Formula & Symmetry & Case & lab value & Method & Remark & Result \\
\hline
Fe$_{2}$GeO$_{5}$ & Pnnm & - & - & r2SCAN+U & - & density 4.28 g/cm³; energy above competing phases 22 meV/atom \\
Y3ScS6 & P21/m & - & - & r2SCAN+rVV10 & - & density 3.81 g/cm³; energy above competing phases 8 meV/atom; cohesive energy 5.93 eV/atom \\
SnHf$_{2}$P & P6$_{3}$/mmc & (10-12) surface plane & - & r2SCAN & - & work function 3.7 eV \\
chalcopyrite GaLiSe$_{2}$ & - & - & band gap = 3.4 eV (powder, optical band gap) & HSE06 & - & calculated band gap 3.2 eV \\
Ge$_{2}$SiSe$_{6}$ & C2/c & - & - & Boltzmann equation in r2SCAN+rVV10 & - & share of the lattice thermal conductivity that is tunnelling between modes at 300 K by the Boltzmann equation in r2SCAN 14.14 %; ratio of the best direction's lattice thermal conductivity to the worst's at 300 K by the Boltzmann equation in r2SCAN 1.43; lattice thermal conductivity in its worst direction at 300 K by the Boltzmann equation in r2SCAN 0.89 W/(m K); mean width of the phonons, as a share of their frequency, at 300 K by the Boltzmann equation in r2SCAN 2.18 %; mean lattice thermal conductivity at 300 K by the Boltzmann equation in r2SCAN 1.02 W/(m K) \\
ZnMgS$_{2}$ & Pna2$_{1}$ & temperature: 300 & - & Boltzmann equation in r2SCAN+rVV10 & - & mean lattice thermal conductivity in r2SCAN with dispersion forces at 300 K 12.6 W/(m K); lattice thermal conductivity in its worst direction at 300 K by the Boltzmann equation in r2SCAN 11.71 W/(m K); ratio of the best direction's lattice thermal conductivity to the worst's at 300 K by the Boltzmann equation in r2SCAN 1.17; mean width of the phonons, as a share of their frequency, at 300 K by the Boltzmann equation in r2SCAN 1.10 %; share of the lattice thermal conductivity that is tunnelling between modes at 300 K by the Boltzmann equation in r2SCAN 1.00 % \\
MgCd2O3 & P-3m1 & - & - & HSE06 & - & formation energy -1.6 eV per atom \\
AlAgSeS & Cc & temperature: 300, mass of: Ag, mass: 65.0 & - & Boltzmann equation in r2SCAN+rVV10, with Ag's mass set to 65 & - & share of the lattice thermal conductivity that is tunnelling between modes at 300 K by the Boltzmann equation in r2SCAN, with one element's mass changed 16.37 %; share of the heat-carrying phonons' scattering that is by four-phonon collisions at 300 K by the Boltzmann equation in r2SCAN, with one element's mass changed 30.2 %; free path beyond which half of the heat is carried at 300 K by the Boltzmann equation in r2SCAN, with one element's mass changed 4.7 nm; lattice thermal conductivity along a at 300 K by the Boltzmann equation in r2SCAN, with one element's mass changed 0.93 W/(m K); lattice thermal conductivity along b at 300 K by the Boltzmann equation in r2SCAN, with one element's mass changed 0.84 W/(m K); lattice thermal conductivity along c at 300 K by the Boltzmann equation in r2SCAN, with one element's mass changed 1.02 W/(m K) \\
GeTe$_{2}$ & P-3m1 & - & - & r2SCAN+D4 & - & density 6.67 g/cm³; energy above competing phases 107 meV/atom; states at Fermi level 0.51 per eV per atom \\
MgLi$_{2}$GeS$_{4}$ & I-4 & - & - & r2SCAN & - & formation energy -1.2 eV per atom \\
NiTiTeO6 & P-31c & - & - & r2SCAN+U & without scattering by spins & lattice thermal conductivity along a at 300 K by the Boltzmann equation in r2SCAN+U 8.13 W/(m K); lattice thermal conductivity along b at 300 K by the Boltzmann equation in r2SCAN+U 8.13 W/(m K); lattice thermal conductivity along c at 300 K by the Boltzmann equation in r2SCAN+U 6.69 W/(m K); lattice thermal conductivity in its best direction at 300 K by the Boltzmann equation in r2SCAN+U 8.13 W/(m K); mean lattice thermal conductivity with one isotope of each element at 300 K by the Boltzmann equation in r2SCAN+U 7.76 W/(m K) \\
rock-salt CaO & Fm-3m & temperature: 600 & - & Boltzmann equation in PET-MAD, on a structure that the potential relaxed and DFT didn't & - & share of the lattice thermal conductivity that is tunnelling between modes at 600 K by the Boltzmann equation in a learned potential 1.97 %; share of the heat-carrying phonons' scattering that is by four-phonon collisions at 600 K by the Boltzmann equation in a learned potential 18.6 %; free path beyond which half of the heat is carried at 600 K by the Boltzmann equation in a learned potential 12.5 nm; lattice thermal conductivity along a at 600 K by the Boltzmann equation in a learned potential 11.66 W/(m K); lattice thermal conductivity along b at 600 K by the Boltzmann equation in a learned potential 11.66 W/(m K); lattice thermal conductivity along c at 600 K by the Boltzmann equation in a learned potential 11.66 W/(m K) \\